Computed values

When Ga0.75Al0.25As (alloy, F-43m) is measured, the band gap is 1.81 eV (film, 300 K, direct, reflectivity). Calculations on ordered Ga0.75Al0.25As (space group I-42m) (start: r²SCAN) with GW (G0W0 from r²SCAN) yield a calculated band gap of 1.84 eV.
With hybrid DFT (HSE06), we obtain for ordered Ga0.5Al0.5Te (space group R3m) a calculated band gap of 1.64 eV.
With hybrid DFT (HSE06), we obtain for Zn3In36CrN40 (space group Pm) a calculated band gap of 0.86 eV.
Calculations on CsSr3Cu11AuO16 (space group C2/m) with hybrid DFT (HSE06) yield a calculated band gap of 2.17 eV.
With r²SCAN+rVV10, we obtain for K2WO3 (space group Immm) a calculated band gap of 0.00 eV.
With r²SCAN+U, we obtain for Hg3V2O8 (space group P4_332) a calculated band gap of 2.18 eV.
Calculations on NaCuU2V2O12 (space group P2_1) with r²SCANh yield a calculated band gap of 2.28 eV.
With hybrid DFT (HSE06), we obtain for ZnBe2O3 (space group Cmc2_1) a calculated band gap of 5.74 eV.
Calculations on ordered SrNdGa0.75Al0.25O4 (space group P1) with hybrid DFT (HSE06) (remark: 4f levels left out) yield a calculated band gap of 5.19 eV.
Calculations on Sc5Hf2Ta3Os10 (space group I4/mmm) with DFT (r2SCAN) yield a calculated band gap of 0.00 eV.
Measurements on PdSeS (alloy, Pbca) find a band gap of 0.65 eV. Calculations on PdSeS (space group P2_1/c) with hybrid DFT (HSE06) yield a calculated band gap of 0.83 eV.
With G0W0 with spin-orbit coupling, we obtain for CaYAlO4 (space group Aem2) a calculated band gap of 6.54 eV.
Calculations on MgCdP2S6 (space group C2) with DD-r²SCANH with spin-orbit coupling yield a calculated band gap of 4.17 eV.
Calculations on PdMo13S26 (space group P-1) with HSE06+D3 yield a calculated band gap of 1.10 eV.
With DFT (r2SCAN), we obtain for CsCrGeSeS3 (space group R-3) a calculated band gap of 1.70 eV.
Calculations on Fe4GaGe (space group P-62m) with DFT (r2SCAN) yield a calculated band gap of 0.00 eV.
With r²SCAN0, we obtain for Er8BeAl7O24 (space group P1) (remark: 4f levels left out) a calculated band gap of 2.93 eV.
With G0W0 with spin-orbit coupling, we obtain for Ca3GeSe2S2 (space group Cmc2_1) a calculated band gap of 1.93 eV.
Calculations on TlInTeSe4 (space group I-4) with r²SCAN+rVV10 yield a calculated band gap of 1.19 eV.
With hybrid DFT (HSE06), we obtain for LaAsO3 (space group P2_1/m) a calculated band gap of 3.97 eV.
With r²SCAN+D4, we obtain for Ga2SiS2 (space group R3m) a calculated band gap of 1.30 eV.
When Cs2AgSbBr6 (Fm-3m) is measured, the band gap is 1.64 eV (double perovskite, indirect). With hybrid DFT (HSE06), we obtain for cubic cesium silver antimony bromide a calculated band gap of 1.48 eV.
With r²SCAN+rVV10, we obtain for Ba7Rh2Bi (space group Cmc21) a calculated band gap of 0.00 eV.
Calculations on Ti3V2Re4Pd (space group P4/mmm) with DFT (r2SCAN) yield a calculated band gap of 0.00 eV.
With r²SCAN+U, we obtain for PtTi16V7O40 (space group P-1) a calculated band gap of 0.63 eV.
Calculations on Gd2YHO3ClF (space group P-3m1) with r²SCAN+rVV10 yield a calculated band gap of 1.65 eV.
With hybrid DFT (HSE06), we obtain for HfSnO4 (space group Amm2) a calculated band gap of 3.25 eV.
With DFT (r2SCAN), we obtain for Be4Si3C5 (space group I-4m2) a calculated band gap of 1.23 eV.
Calculations on BeAlGeN3 (space group Cmc2_1) with hybrid DFT (HSE06) yield a calculated band gap of 4.72 eV.
With DFT (r2SCAN), we obtain for ordered Sr0.5Ca0.5O (space group P4/mmm) a calculated band gap of 3.86 eV.
With r²SCANh, we obtain for Li2Mo3Se4 (space group P1) a calculated band gap of 2.05 eV.
With hybrid DFT (HSE06), we obtain for BaMg5Ge3 (space group Cmcm) a calculated band gap of 0.00 eV.